{"compound": "monoclinic SnCd4GeO8", "space_group": "C2/m", "system": "under biaxial strain of +1% in the (010) plane", "method": "HSE", "calculated smallest direct gap [eV]": 1.878, "energy relative to the unstrained cell [meV/atom]": 1.790, "mean in-plane stress, positive in tension [GPa]": 2.159}
{"compound": "triclinic Al2GaIn5O12", "space_group": "P1", "system": "under biaxial strain of +2% in the (100) plane", "method": "DD-r2SCANH", "calculated smallest direct gap [eV]": 4.580}
{"compound": "monoclinic In4GeO8", "space_group": "C2/m", "method": "r²SCAN", "calculated smallest direct gap [eV]": 1.964}
{"compound": "monoclinic PdTlRbF3Br", "space_group": "Pm", "system": "under biaxial strain of -1% in the (001) plane", "method": "rVV10", "calculated smallest direct gap [eV]": 1.200}
{"compound": "trigonal AlIn2Sb3", "space_group": "P3m1", "system": "at the lattice parameters of In2GaSb3", "method": "HSE", "calculated smallest direct gap [eV]": 0.820}
{"compound": "trigonal Mg2Cd2SeTe3", "space_group": "P3m1", "system": "applied [1-100]–[11-20] shear of +1.5%", "method": "HSE", "calculated smallest direct gap [eV]": 1.990}
{"compound": "Al2BAs3", "space_group": "P3m1", "system": "at 4.5 GPa", "method": "HSE", "calculated smallest direct gap [eV]": 1.398}
{"compound": "Rb2NaInBr4", "space_group": "P2/m", "method": "rev-vdW-DF2", "calculated smallest direct gap [eV]": 3.079}
{"compound": "orthorhombic TaBa2RbO5", "space_group": "Immm", "system": "under biaxial strain of -0.8% in the (010) plane", "method": "HSE", "calculated smallest direct gap [eV]": 4.900}
{"compound": "chalcopyrite CuInSe2", "space_group": "I-42d", "system": "+1.6% biaxial strain in the (110) plane", "expt.": "unstrained CuInSe2 (chalcopyrite, I-42d): band gap 1.01 eV (300 K)", "method": "HSE", "calculated smallest direct gap [eV]": 0.747, "energy relative to the unstrained cell [meV/atom]": 4.073, "mean in-plane stress, positive in tension [GPa]": 1.710}
{"compound": "cubic OsNbLiGe", "space_group": "F-43m", "method": "HSE03", "calculated smallest direct gap [eV]": 1.955, "hole mass (harmonic mean over directions) [m_e]": 0.440}
{"compound": "monoclinic SnThK2S4", "space_group": "P2/m", "method": "HSE", "calculated smallest direct gap [eV]": 2.265}
{"compound": "β-gallium(III) oxide", "space_group": "C2/m", "expt.": "smallest direct gap 4.9 eV (β, ARPES)", "method": "evGW0@r2SCAN", "calculated smallest direct gap [eV]": 4.751}
{"compound": "trigonal silver aluminium sulfide", "space_group": "P3m1", "system": "applied [0001]–[11-20] shear of +1.12%", "expt.": "unstrained AgAlS2 (I-42d): band gap 3.13 eV (single crystal, room-temperature gap)", "method": "HSE", "calculated smallest direct gap [eV]": 2.949, "energy relative to the unstrained cell [meV/atom]": 0.160, "shear stress [GPa]": 0.248}
{"compound": "trigonal IrLiS2", "space_group": "P-3m1", "method": "DD-r2SCANH", "calculated smallest direct gap [eV]": 2.097}
{"compound": "monoclinic Zn4AsPN6", "space_group": "Cm", "method": "TPSS", "calculated smallest direct gap [eV]": 2.458}
{"compound": "CsRb2P", "space_group": "Fm-3m", "system": "on the lattice of CsRb2As", "method": "HSE", "calculated smallest direct gap [eV]": 1.386}
{"compound": "rhombohedral InKC2O6", "space_group": "R-3", "system": "under biaxial strain of -0.8% in the (0001) plane", "method": "GGA-PBEsol", "calculated smallest direct gap [eV]": 4.197}
{"compound": "tetragonal B5N2P2As", "space_group": "I-4m2", "system": "external pressure of 7.5 GPa", "method": "r²SCAN", "calculated smallest direct gap [eV]": 0.398}
{"compound": "rhombohedral ordered BaSe0.5Te0.5", "space_group": "R3m", "method": "r2SCAN0", "calculated smallest direct gap [eV]": 3.906, "energy relative to the R-3m structure [meV/atom]": 91.81}
{"compound": "trigonal Rb3Cl2Br", "space_group": "P-3m1", "method": "r2SCAN0", "calculated smallest direct gap [eV]": 6.609}
{"compound": "chalcopyrite CuBSe2", "system": "ε_[110] = +3%, uniaxial", "method": "HSE", "calculated smallest direct gap [eV]": 2.284}
{"compound": "tetragonal AuLaBaO4", "space_group": "I4mm", "method": "HSE12s", "remark": "doubtful", "calculated smallest direct gap [eV]": 0.815}
{"compound": "monoclinic Nb2NaRbO6", "space_group": "Pm", "system": "at the lattice parameters of KNaNb2O6", "method": "HSE", "calculated smallest direct gap [eV]": 3.737}